Computed values

According to r2SCAN+rVV10, LiGeAs (R-3m) has a density of 4.580 g/cm³, a mean distance to the nearest neighbour of 2.566 Å, a lattice constant a of 3.973 Å, a lattice constant c of 24.58 Å and a mean distance from the Ge site to its 3 nearest neighbours of 2.614 Å. At the rVV10 level, HfIn2N2 (Pm) shows a density of 8.453 g/cm³, a mean distance to the nearest neighbour of 2.172 Å, a lattice constant a of 6.254 Å, a lattice constant b of 3.315 Å, a lattice constant c of 8.641 Å and a β of the conventional cell of 107.0 °. At the r²SCAN level, W4Ti3 (R3m) shows a density of 13.04 g/cm³, a mean distance to the nearest neighbour of 2.662 Å, a lattice constant a of 4.506 Å, a lattice constant c of 19.11 Å and a mean distance from the Ti site to its 8 nearest neighbours of 2.765 Å. According to HSE06, Pb3Ta2O8 (R-3m) has a density of 8.663 g/cm³, a mean distance to the nearest neighbour of 1.993 Å, a lattice constant a of 6.070 Å, a lattice constant c of 20.03 Å and a mean distance from the Pb site to its first shell of neighbours of 2.541 Å. At the r²SCAN level, BaSr5Si2O10 (Fmm2) shows a density of 4.954 g/cm³, a mean distance to the nearest neighbour of 2.045 Å, a lattice constant a of 9.825 Å, a lattice constant b of 10.85 Å, a lattice constant c of 9.956 Å and a mean distance from Ba to its 8 nearest neighbours of 2.746 Å. According to GGA-PBEsol, ZrTiMoN3 (Imm2) has a density of 7.447 g/cm³, a mean distance to the nearest neighbour of 2.130 Å, a lattice constant a of 3.043 Å, a lattice constant b of 4.369 Å, a lattice constant c of 9.294 Å and a mean distance from the Mo site to its 6 nearest neighbours of 2.197 Å. At the r²SCAN level, MgZnO2 (P-4m2) (at 20 GPa) shows a density of 5.156 g/cm³, a mean distance to the nearest neighbour of 1.919 Å, a shortest distance from O to its first shell of neighbours of 1.915 Å, a longest distance from O to its first shell of neighbours of 1.930 Å and a change in volume of -17.04 %. At the r²SCAN level, Cr2InGaO8 (Imm2) shows a density of 5.572 g/cm³, a mean distance to the nearest neighbour of 1.866 Å, a lattice constant a of 6.395 Å, a lattice constant b of 6.461 Å, a lattice constant c of 6.010 Å and a mean distance from the Cr site to its 6 nearest neighbours of 1.884 Å. According to GGA-PBEsol, V4RhAu3 (I4/mmm) has a density of 12.97 g/cm³, a mean distance to the nearest neighbour of 2.693 Å, a lattice constant a of 5.387 Å, a lattice constant c of 7.921 Å and a mean distance from the V site to its 12 nearest neighbours of 2.729 Å. At the r²SCAN level, CrCu3TeSe3 (R3m) shows a density of 5.500 g/cm³, a mean distance to the nearest neighbour of 2.387 Å, a lattice constant a of 8.111 Å, a lattice constant c of 9.651 Å, a mean distance from Se to its 4 nearest neighbours of 2.385 Å and a mean distance from Te to its 4 nearest neighbours of 2.559 Å. According to r²SCAN, NaInHfF6 (P312) has a density of 4.321 g/cm³, a mean distance to the nearest neighbour of 2.124 Å, a lattice constant a of 5.851 Å and a mean distance from the Hf site to its 6 nearest neighbours of 2.007 Å. According to r²SCAN, Y4Se3OF4 (I4mm) has a density of 5.393 g/cm³, a mean distance to the nearest neighbour of 2.396 Å, a lattice constant a of 5.445 Å, a lattice constant c of 14.22 Å, a mean distance from O to its 5 nearest neighbours of 2.621 Å and a mean distance from Se to its 5 nearest neighbours of 2.944 Å. According to GGA-PBEsol, Ba2SrSnSe3S (Pm) has a density of 5.043 g/cm³, a mean distance to the nearest neighbour of 3.036 Å, a lattice constant a of 7.678 Å, a lattice constant b of 4.419 Å, a lattice constant c of 7.723 Å and a β of the conventional cell of 109.5 °. At the r²SCAN level, Ba2LaTaSe6 (R-3) shows a density of 5.748 g/cm³, a mean distance to the nearest neighbour of 2.749 Å, a lattice constant a of 7.733 Å, a lattice constant c of 17.88 Å and a mean distance from the Se site to its first shell of neighbours of 2.571 Å. At the HSE06 level, ScY4N5 (I4/m) shows a density of 5.615 g/cm³, a mean distance to the nearest neighbour of 2.360 Å, a lattice constant a of 7.598 Å, a lattice constant c of 4.822 Å and a mean distance from the Y site to its 6 nearest neighbours of 2.418 Å. At the r²SCAN level, HfTiSn2 (P4/mmm) shows a density of 9.352 g/cm³, a mean distance to the nearest neighbour of 3.053 Å, a lattice constant a of 4.423 Å, a lattice constant c of 4.210 Å and a mean distance from the Sn site to its 12 nearest neighbours of 3.078 Å. At the r²SCAN level, NbZr2 (P6/mmm) shows a density of 7.254 g/cm³, a mean distance to the nearest neighbour of 2.895 Å, a lattice constant a of 4.958 Å, a lattice constant c of 2.961 Å and a mean distance from the Nb site to its 14 nearest neighbours of 3.185 Å. At the r²SCAN level, Ta2Nb (P4/nmm) shows a density of 13.95 g/cm³, a mean distance to the nearest neighbour of 2.858 Å, a lattice constant a of 3.303 Å, a lattice constant c of 9.926 Å and a mean distance from the Nb site to its 14 nearest neighbours of 3.049 Å. According to HSE06, Zn5CdS4Te2 (Cm) has a density of 4.839 g/cm³, a mean distance to the nearest neighbour of 2.416 Å, a lattice constant a of 6.985 Å, a lattice constant b of 12.26 Å, a lattice constant c of 6.985 Å and a β of the conventional cell of 109.2 °. According to r²SCAN, TaTiW2 (Imm2) has a density of 15.03 g/cm³, a mean distance to the nearest neighbour of 2.719 Å, a lattice constant a of 3.190 Å, a lattice constant b of 4.531 Å, a lattice constant c of 9.118 Å and a mean distance from the Ti site to its 14 nearest neighbours of 2.964 Å. According to r²SCAN, Ca2NF (I41/amd) has a density of 3.074 g/cm³, a mean distance to the nearest neighbour of 2.380 Å, a lattice constant a of 4.878 Å, a lattice constant c of 10.28 Å and a mean distance from the Ca site to its 5 nearest neighbours of 2.430 Å. As measured, it has a = 4.902, c = 10.516 Å (single crystal, single-crystal diffraction). At the HSE06 level, ZnO2 (Pa-3) (+1% biaxial strain in the (001) plane) shows a density of 5.487 g/cm³, a mean distance to the nearest neighbour of 1.666 Å, a shortest distance from O to its first shell of neighbours of 1.453 Å, a longest distance from O to its first shell of neighbours of 1.453 Å and a strain normal to the (001) plane of -0.893 %. Measurements on unstrained ZnO2 (Pa-3) find a density of 5.5 g/cm³ (298 K). At the r²SCAN level, LiLa2AuO2Te2 (P-4m2) shows a density of 7.330 g/cm³, a mean distance to the nearest neighbour of 2.608 Å, a lattice constant a of 4.240 Å, a lattice constant c of 9.692 Å and a mean distance from the Te site to its 4 nearest neighbours of 2.801 Å. At the r²SCAN level, scheelite-type SrMoO4 (I41/a) shows a density of 4.671 g/cm³, a mean distance to the nearest neighbour of 1.912 Å, a lattice constant a of 5.420 Å, a lattice constant c of 11.98 Å and a mean distance from Mo to its 4 nearest neighbours of 1.778 Å. Experiment gives it a density of 4.662 g/cm³ (298 K) and a = 5.371, c = 11.964 Å (tetragonal).